{"formula": "Hf3Te2", "sg": "I4/mmm", "xc": "r2SCAN+rVV10", "density of states within about 0.4 eV of the Fermi level [states/eV per atom]": 0.517}
{"formula": "Pb4S5Sn", "sg": "I4/m, No. 87", "case": "(110) face, 6.6 Å thick layer", "xc": "r2SCAN+rVV10", "electron affinity [eV]": 3.15}
{"formula": "AlGa5Sn", "sg": "P4/mmm, No. 123", "case": "Ga_Sn⁰ defect, 28-atom supercell, referenced to the pure elements", "xc": "PET-OMAD-S (machine-learned potential)", "formation energy [eV]": 0.04}
{"formula": "CuSeY2", "sg": "Cmcm, No. 63", "xc": "DFT-PBEsol", "lowest optical phonon at the zone centre (negative if imaginary) [cm⁻¹]": 49.36}
{"formula": "AgIrRu6", "sg": "P4/mmm, No. 123", "case": "Ir_Ag⁰ defect, supercell of 32 atoms", "xc": "HSEsol", "density of states within about 0.4 eV of the Fermi level [states/eV per atom]": 0.843}
{"formula": "AgAu2Sr5", "sg": "Fmmm, No. 69", "xc": "DFT-r2SCAN", "density of states within about 0.4 eV of the Fermi level [states/eV per atom]": 0.624}
{"formula": "CrRh3", "sg": "I4/mmm, No. 139", "case": "(100) face, 3.7 Å thick layer", "xc": "DFT-PBEsol", "work function [eV]": 4.95}
{"formula": "YOBr", "sg": "P4/nmm", "xc": "DFT-PBEsol", "volume [Å³ per atom]": 20.2}
{"formula": "Heusler FeCo2Ge", "sg": "Fm-3m", "case": "Ga substituting for Fe, 1 in 8", "xc": "PBEsol+DMFT", "largest lasting moment of a d shell in the paramagnet [μB]": 2.565, "largest instantaneous moment of a d shell [μB]": 2.756}
{"formula": "L12 Fe3Ga", "xc": "PBEsol+DMFT", "largest lasting moment of a d shell in the paramagnet [μB]": 1.642, "largest instantaneous moment of a d shell [μB]": 2.253}
{"formula": "CdCu2O4", "sg": "I41/a, No. 88", "xc": "SG4", "elastic constant C13 [GPa]": 109.0, "elastic constant C33 [GPa]": 311.6, "elastic constant C44 [GPa]": 54.80, "Poisson's ratio (Hill average)": 0.340}
{"formula": "GaSi2Y2", "sg": "Immm, No. 71", "xc": "DFT-PBEsol", "elastic Debye temperature [K]": 405.6}
{"formula": "CaCuNiSi2", "sg": "I-4m2, No. 119", "case": "N_i⁰ defect, 25-atom supercell, referenced to the pure elements", "xc": "DFT-PBEsol", "formation energy [eV]": -0.78}
{"formula": "Pd2Se3", "sg": "Cmcm, No. 63", "case": "ultrathin sheet, 1 layer thick", "xc": "rVV10", "cleavage energy [J/m²]": 0.42}
{"formula": "tricopper silicide (Cu3Si)", "sg": "Pm-3m, No. 221", "case": "(111) face, 4.2 Å thick layer", "xc": "DFT-PBEsol", "surface energy [J/m²]": 1.27}
{"formula": "Cd2HgS3", "sg": "P3m1, No. 156", "case": "(11-20) face, 6.2 Å thick layer", "xc": "DFT-PBEsol", "surface energy [J/m²]": 0.39}
{"formula": "C3N2Zr8", "sg": "C2/m, No. 12", "case": "(110) face, 16.7 Å thick layer", "xc": "DFT-PBEsol", "density of states within about 0.2 eV of the Fermi level [states/eV per atom]": 0.616}
{"formula": "Ca2PtPdSn4", "sg": "Amm2", "xc": "DFT-r2SCAN", "lattice constant a [Å]": 7.467, "lattice constant b [Å]": 4.424, "lattice constant c [Å]": 11.22}
{"formula": "Cd2Se3Zn", "case": "slab model of the (110) surface, ~8 Å thick ({21-30} of the parent hexagonal lattice), outermost Se replaced by Te", "xc": "DFT (LDA)", "electron affinity [eV]": 4.27}
{"formula": "PdRuZr2", "sg": "P4/mmm, No. 123", "case": "(110) face, 4.6 Å thick layer", "xc": "DFT-HSE06", "remark": "doubtful: it includes the strain energy of another functional's geometry", "surface energy [J/m²]": 1.52}
{"formula": "KCO2H", "sg": "Cmcm, No. 63", "xc": "DFT-r2SCAN", "volume [Å³ per atom]": 13.7}
{"formula": "Hf3S4Se2", "sg": "P31m", "case": "sheet, 4 layers", "xc": "r2SCAN+D3(BJ)", "cleavage energy [J/m²]": 0.35}
{"formula": "Bi2Se2Te", "sg": "R3m", "case": "sheet, 3 layers", "xc": "rVV10", "remark": "doubtful: the gap is so narrow that the bands may be crossed or inverted", "calculated band gap [eV]": 0.14, "expt.": "bulk Bi2Se2Te (alloy, R-3m): band gap = 0.25 eV (ARPES at 10-80 K)"}
{"formula": "CoNiCu3", "sg": "Cm", "xc": "PBEsol+DMFT", "largest lasting moment of a d shell in the paramagnet [μB]": 0.996, "largest instantaneous moment of a d shell [μB]": 1.645, "mass enhancement of the quasiparticles": 2.590}
{"formula": "ordered Cd0.125Zn0.875Te", "sg": "P3m1, No. 156", "case": "Vac_Te⁰ defect (site 4 of 8), 48-atom supercell, referenced to the pure elements", "xc": "r2SCAN+D3(BJ)", "remark": "doubtful: it includes the strain energy of another functional's geometry", "formation energy [eV]": 2.46}
{"formula": "CuOSSc", "sg": "P4/nmm, No. 129", "case": "(101) face, 9.9 Å thick layer", "xc": "HISS", "ionization energy [eV]": 5.41}
{"formula": "Sr2MgPt2Sn3", "sg": "Cm", "case": "(010) surface, 11.1 Å film", "xc": "vdW-DF3-opt1", "work function [eV]": 3.91}
{"formula": "Ca2LaNbO6", "sg": "Pc, No. 7", "case": "P_O defect (site 6 of 6), 1/24 substitution", "xc": "DD-RSH-CAM", "calculated widest gap near the Fermi level [eV]": 2.615, "calculated gap between filled and empty levels [eV]": 2.615, "net spin moment of the cell [μB]": 1, "largest spin moment on one atom [μB]": 0.468}
{"formula": "AgF6Sn", "sg": "P-1, No. 2", "xc": "DFT-PBEsol", "density of states within about 0.4 eV of the Fermi level [states/eV per atom]": 0.422}
{"formula": "N2SZr3", "sg": "P63/mmc, No. 194", "case": "Se_S defect, 1/6 substitution", "xc": "DFT-HSE06", "density of states within about 0.4 eV of the Fermi level [states/eV per atom]": 0.218}
{"formula": "Cd2Rb2SSe2", "sg": "C2/m, No. 12", "xc": "DFT-PBEsol", "electron effective mass [electron masses]": 0.20}
{"formula": "B4C2SeS", "sg": "I-4", "xc": "DFT-HSE06", "median energy of the optical transitions [eV]": 8.362, "energy of mixing from B2CS and B2CSe in the I-42d structure [meV/atom]": 14.58}